According to MS-B86bl, SbGa3N2P2 [P3m1] (on the lattice of SbAl3N2P2) has a calculated bandgap energy of 0.00 eV.
At the MS-PBEl level, GeSiC [Ima2] (pressure: 9 GPa) shows a density of states within about 0.2 eV of the Fermi energy of 0.336 states/eV per atom.
According to RS-DDH, Cs2GaH4F [P4/mmm] (keeping the Cs2AlH4F lattice) has an absorption edge at α = 10 μm⁻¹ of 5.558 eV, an optical reflectivity at a wavelength of 589 nm of 6.226 %, a refractive index at 589 nm of 1.665, an extinction coefficient κ (λ = 589 nm) of 0.000, a refractive index at 193 nm of 1.970 and an extinction coefficient κ (λ = 193 nm) of 0.360.
According to GFN1-xTB (tight binding), Pb4SnSe2Te3 [R3m] has a C44 of 113.4 GPa, a Poisson's ratio (Hill) of 0.280, a polycrystalline longitudinal sound velocity of 4.296 km s⁻¹, a transverse wave speed cT in a polycrystalline solid of 2.374 km s⁻¹ and a Debye temperature from elastic constants of 261.0 K.
According to hybrid DFT (HSE06), LiLa2TaO6 [P21/c] has an electron effective mass of 1.03 m₀.
At the GFN1-xTB (tight binding) level, Pb3SnTe4 [Cmmm] shows an incompressibility of 100 GPa.
At the EAM (force field) level, TiPd3Au2 [Cmmm] shows an incompressibility of 156 GPa.
According to hybrid DFT (HSE06), fergusonite LuNbO4 [C2/c] (uniaxially strained by +1% along [010]) (remark: doubtful) has an electron effective mass of 1.39 m₀.
At the DFT-PBEsol level, HfTiAg3 [P4mm] shows a magnetic moment of 0.04 μB/atom.
According to SCAN+rVV10, Sr3Cu2O5 [Immm] has a density of states within about 0.2 eV of the Fermi energy of 0.226 states/eV per atom.
At the DFT (r2SCAN) level, Ba2LaRuO6 [R-3] (uniaxially strained by -0.8% along [1-100]) shows a magnetic moment of 0.30 μB/atom.
At the DFT-PBEsol level, SrHfTeO6 [P312] (remark: without LO-TO splitting) shows a highest-frequency Γ mode without LO–TO splitting of 673 cm⁻¹.
According to BEEF-vdW, MgNi2 [Pnma] has a volume of 13.0 A^3/atom. When MgNi2 (P63/mmc) is measured, the volume is 13.29 Å³/atom (diffraction).
According to DFT-PBEsol, VTiAs2 [Pmc2_1] (keeping the VCrAs2 lattice) has a calculated bandgap energy of 0.00 eV.
According to DFT (r2SCAN), VAlF5 [Immm] has a volume of 11.9 A^3/atom.
According to DFT (r2SCAN), TiFe2Al [P4/mmm] (biaxially strained by -2.25% in the (100) plane, cell otherwise fixed) has a magnetic moment of 0.15 μB/atom. Measurements on unstrained TiFe2Al (phase not stated) find a saturation moment per atom of 0.0275 μB (4.2 K).